Computed values

| Crystal | Space group | System | Functional | Remark | Result | lab value |
|---|---|---|---|---|---|---|
| Ga2TeSe | P6_3mc | arsenic replacing selenium (AsSe), site fraction 1/8 | r2SCAN+D3(BJ) | - | lattice constant a 3.934 angstrom; cell parameter along the c axis 16.25 angstrom; average distance from the dopant site to its 3 nearest neighbors 2.441 angstrom; ΔV/V (per-atom volumes) -1.390 % | - |
| NaOH | Pbcm | neutral O vacancy, 24-atom cell, from the pure elements | PBEsol+D3(BJ) | doubtful: it includes the strain energy of another functional's geometry | formation enthalpy 4.0 eV | - |
| beta1-NiZn | P4/mmm | - | r2SCAN+rVV10 | - | near-Fermi-level density of states (DOS, window half-width ≈ 0.2 eV) 0.284 states/eV per atom; mean Fermi velocity ⟨vF⟩ 7.407 10⁵ m/s | - |
| Si2GeSn | P3m1 | (11-20) facet, H-terminated 8.2 Å slab | DFT-PBE | - | surface energy referenced to the bulk and molecular H2 0.196 J m⁻² | - |
| cinnabar HgTe | - | (10-10) facet, 5.5 Å thick layer | DFT-r2SCAN | doubtful: it includes the strain energy of another functional's geometry | surface energy per unit area 0.4 J m⁻² | - |
| Sn2SSe | R-3m | (11-20) facet, 10.5 Å thick layer | DFT-r2SCAN | - | surface energy per unit area 0.4 J m⁻² | - |
| SnSi5 | P2/m | Bi substituting for Sn, 1 in 4 | DFT-PBE | - | lattice constant a 5.640 angstrom; unit-cell edge length b 4.023 angstrom; cell parameter along the c axis 12.01 angstrom; average distance from the dopant site to its 4 nearest neighbors 2.737 angstrom; ΔV/V (per-atom volumes) 0.478 % | - |
| SnGeSe2 | R3m | - | optB88-vdW | - | theoretical band gap 0.4 eV | - |
| RuCo2 | P-3m1 | (0001) facet, 12.5 Å thick layer | DFT (LDA) | - | magnetization M 0.9 μ_B/atom | - |
| Au2ZnSnTe4 | I-42m | indium replacing tin (InSn), site fraction 1/4 | DFT-PBEsol | - | energy of substitution -0.5 eV | - |
| Hf3ZrSe8 | C2/m | neutral missing hafnium atom (VHf) (site 2 of 2), 24-atom host supercell | DFT-PBE | doubtful: the moment doesn't fit the electron count, so bands are partly filled on this k-mesh | total magnetic moment per cell 2.137 Bohr magnetons; max. atomic spin moment ms 0.366 Bohr magnetons | - |
| NiAl | P2_13 | (001) facet, 4.6 Å thick layer | DFT-PBE | - | work function 4.5 eV | NiAl (Pm-3m): work function 4.8 eV (single crystal, (110) face) |
| Sc2Y3AlN6 | P2/m | sulfur replacing nitrogen (SN) (next to 2 Sc and 4 Y), site fraction 1/12 | DFT-PBE | - | theoretical width of the largest electronic gap close to EF 0.221 eV; theoretical energy gap between occupied and unoccupied states 0.000 eV | - |
| VIrO4 | Cmmm | (100) facet, 6.3 Å thick layer | RPBE | - | near-Fermi-level density of states (DOS, window half-width ≈ 0.2 eV) 0.819 states/eV per atom | - |
| AlBN2 | P3m1 | - | WC | - | theoretical width of the largest electronic gap close to EF 4.080 eV; theoretical energy gap between occupied and unoccupied states 4.080 eV | - |
| TaTiSe4 | P-6m2 | - | DFT (LDA) | - | near-Fermi-level density of states (DOS, window half-width ≈ 0.4 eV) 0.627 states/eV per atom | - |
| Ta3Hf4TiSi8 | Pmm2 | - | DFT-PBE | - | near-Fermi-level density of states (DOS, window half-width ≈ 0.4 eV) 0.525 states/eV per atom | - |
| W4S5Se3 | Cm | 2D slab, 1 ML | PBE+D3(BJ) | doubtful | electron affinity 3.3 eV | - |
| GeBi2Te4 | R3m | - | vdW-DF-cx | doubtful: it includes the strain energy of another functional's geometry | formation energy from the elements -0.2 eV atom⁻¹ | GeBi2Te4 (R-3m): formation enthalpy -149.8 kJ/mol (298 K, EMF) |
| ZrAl3 | - | film with its surfaces parallel to the (100) planes, thickness ~8 Å, Ir replacing the outermost Al atoms | LDA (VWN) | - | near-Fermi-level density of states (DOS, window half-width ≈ 0.2 eV) 0.717 states/eV per atom | - |
| Zn2SSe | Pmc21 | (010) surface, 20.2 Å film | DFT-PBEsol | - | VBM depth below vacuum 5.7 eV | - |
| SnSiGe2 | P3m1 | As substituting for Ge (next to 1 Ge and 3 Sn), under +2% of biaxial strain in the (0001) plane, 12.5% As | DFT-PBE | - | near-Fermi-level density of states (DOS, window half-width ≈ 0.4 eV) 0.218 states/eV per atom | - |
| Hg4Te3Se | P-43m | - | Stillinger-Weber (force field) | - | bulk modulus K 44 GPa | - |
| Pb2SSe | R-3m | (11-20) facet, 6.5 Å thick layer | DFT (LDA) | - | work function 4.5 eV | - |